Compound; Space group; Case; Method; Remark; Result; experimental value
Ga4 Hf3 Mo2; No. 193; -; r²SCAN; -; calculated electronic band gap 0.0 eV; -
Au1 Bi1 Sr2; No. 225; -; HSE06; -; calculated smallest valence-to-conduction band separation at the same k-point 0.65 eV; -
C1 Cl6 S1; No. 2; -; r2SCAN+D4; -; atomic volume 24 Å3/atom; -
NaPbFe2O6; P1; -; r²SCAN; -; heat of formation -1.4 eV atom⁻¹; -
SrLaVO4; I4mm; -; r²SCAN; -; total magnetic moment per atom 0.0 Bohr magnetons per atom; -
As1 Co1 Fe1 O5; No. 15; -; HSE06; -; heat of formation -1.5 eV atom⁻¹; -
Sr2CuPdO4; P21/m; -; r²SCAN; -; total magnetic moment per atom 0.0 Bohr magnetons per atom; -
I1 Mg2 P1; No. 166; -; DD-RSH-CAM with spin-orbit coupling; -; calculated electronic band gap 1.9 eV; -
wurtzite magnesium selenide; -; -; r2SCANh; -; heat of formation -1.5 eV atom⁻¹; MgSe (phase not stated): formation enthalpy = -65.2 kcal/mol, or -1.41 eV/atom (298 K)
scandium monogermanide (ScGe); No. 63; -; r²SCAN; -; "D_calc 5.12 g/cm3; cohesive energy of the solid 4.85 eV atom⁻¹; electronic DOS g(E_F) 0.473 per eV per atom"; -
Mg3 N1 P1; No. 167; -; r2SCAN+rVV10; -; heat of formation -0.9 eV atom⁻¹; -
Ba1 N4 P1 Ta1; No. 82; -; HSE06; -; calculated electronic band gap 3.7 eV; -
Bi1 Ca2 La1 O6; No. 4; -; PBE; -; atomic volume 15 Å3/atom; -
Li2SnSe3; Cc; -; r²SCAN; -; partial charge on selenium from Bader analysis -1.03 e; -
Hg3 Lu4 O11 Sr2; No. 166; -; r²SCAN; -; "D_calc 8.53 g/cm3; E_compound − E_competing phases 39 meV/atom; cohesive energy of the solid 5.35 eV atom⁻¹"; -
In2 Mg3 Nd1 Pt3; No. 38; -; r²SCAN; 4f moments left out; total magnetic moment per atom 0.0 Bohr magnetons per atom; -
Ba2 Ga3 Ge1 H3; No. 156; -; r²SCAN; -; calculated electronic band gap 0.0 eV; -
Sr2CrReO6; I4/m; -; r²SCAN; -; "D_calc 7.11 g/cm3; cohesive energy of the solid 5.77 eV atom⁻¹; electronic DOS g(E_F) 0.26 per eV per atom"; -
NaCu3S2; C2/m; -; HSE06; -; calculated smallest valence-to-conduction band separation at the same k-point 1.53 eV; -
Ag1 Br2 Fe1 O1; No. 14; transition: Néel; r2SCAN+U+rVV10 fit to orders; -; "Weiss temperature θ from a fit to spin-configuration energies -773 K; magnon bandwidth from energy mapping 73 meV; magnon velocity from energy mapping 27.5 km s⁻¹"; -
scheelite-type lead molybdate; -; -; r2SCANh; -; heat of formation -1.9 eV atom⁻¹; formation enthalpy = -1051.9 kJ/mol (wulfenite, 298.15 K)
half-Heusler LaPdBi; -; -; HSE06 with spin-orbit coupling; -; calculated electronic band gap 0.2 eV; band gap = 0.05 eV (polycrystal, Arrhenius slope of high-temperature resistivity)
Cu2 Gd1 In1; No. 225; -; r²SCAN; -; heat of formation -0.3 eV atom⁻¹; -
Cu3 La2 Ni1; No. 25; -; r²SCAN; -; bulk modulus B 76 GPa; -